rock-salt CdO / GGA-PBE / cell volume per atom: 13.7 A^3/atom; vs experimental value: volume = 12.95 Å³/atom (diffraction)
K2PtC2 [#164] / r2SCAN meta-GGA / computed smallest direct gap: 1.100 eV
PbSn [#119] / GGA-PBE / lattice parameter along the a axis: 6.096 angstrom / c lattice constant: 3.299 angstrom / calculated density: 8.829 g/cc / mean nearest-neighbour distance: 3.158 angstrom
ordered Sn0.75Ge0.25O2 [#12], +4.5% biaxial strain in the (010) plane, other dimensions held / GGA-PBEsol (remark: doubtful: the gap is so narrow that the bands may be inverted) / me*: 0.14 mₑ
ordered Hf0.5Ti0.5N [#187], +1.5% shear strain between [11-20] and [1-100] / GGA-PBEsol / D(E) averaged from about 0.2 eV below to about 0.2 eV above EF: 0.273 states/eV per atom / elastic strain energy: 1.392 meV atom⁻¹ / tangential stress: 2.881 GPa
ordered Mg1.5Zn0.5GeO4 [#166] / MACE-MPA-0 (machine-learned potential) / cell volume per atom: 10.6 A^3/atom
Fe4ZnB4Si [#65], no spin / GGA-PBEsol / lattice parameter along the a axis: 3.024 angstrom / length of lattice vector b: 10.59 angstrom / c lattice constant: 5.314 angstrom / calculated density: 7.030 g/cc / mean nearest-neighbour distance: 1.974 angstrom
ZnSnO3 [#155], -3.6% biaxial strain in the (0001) plane, other dimensions held / DFT-LDA / me*: 0.19 mₑ
Cu [#139] / GGA-PBEsol (remark: doubtful: the cell is unstable against strain in DFT) / stiffness matrix element C11: 150.5 GPa / stiffness matrix element C12: 175.0 GPa / stiffness matrix element C13: 159.8 GPa / stiffness matrix element C33: 174.8 GPa / stiffness matrix element C44: 106.3 GPa
AlPN2, 2D slab, -0.8% biaxial strain in its plane / HSE06 hybrid DFT / ionization potential: 6.79 eV
α-AsS, +5.4% shear strain between [010] and [001] / r²SCAN+D3(BJ) / directionally averaged hole effective mass (harmonic mean): 1.212 mₑ / elastic strain energy: 2.949 meV atom⁻¹ / tangential stress: 0.698 GPa
klockmannite CuSe [P63/mmc], +1.5% biaxial strain in the (0001) plane, other dimensions held / MACE-MPA-0 (machine-learned potential) / elastic strain energy: 4.864 meV atom⁻¹ / average in-plane stress (tensile positive): 2.432 GPa
ordered TlGaSe0.5Te1.5 [#25], at 4.5 GPa / GGA-PBE / D(E) averaged from about 0.2 eV below to about 0.2 eV above EF: 0.414 states/eV per atom
BP, 2D slab / HSE06 hybrid DFT / computed smallest direct gap: 1.348 eV
ordered In0.25Ga0.75S [#156] / PBE+D4 / directionally averaged hole effective mass (harmonic mean): 0.360 mₑ
hexagonal-diamond Ge, -0.5% uniaxial strain along [11-20] / PET-MAD-S 1.6 (machine-learned potential) (remark: without LO-TO splitting) / top zone-centre optical mode: 291 cm⁻¹; vs experimental value: unstrained Ge (4-layer polytype, P63/mmc): highest zone-centre phonon = 299 cm⁻¹ (powder, Raman)